{"formula": "EuGe2-type CaSi2", "sg": "P-3m1", "lab value": "volume = 22.25 Å³/atom (diffraction)", "xc": "r2SCAN", "V/N [A^3/atom]": 21.4}
{"formula": "Ba2CdSe3", "sg": "Pnma", "lab value": "volume = 30.79 Å³/atom (diffraction)", "xc": "r2SCAN+rVV10", "V/N [A^3/atom]": 31.0}
{"formula": "CsO12P3Th2", "sg": "C2/c", "xc": "r2SCAN", "V/N [A^3/atom]": 13.9}
{"formula": "S2ScTl", "sg": "P63/mmc", "xc": "r2SCAN+rVV10", "V/N [A^3/atom]": 22.8}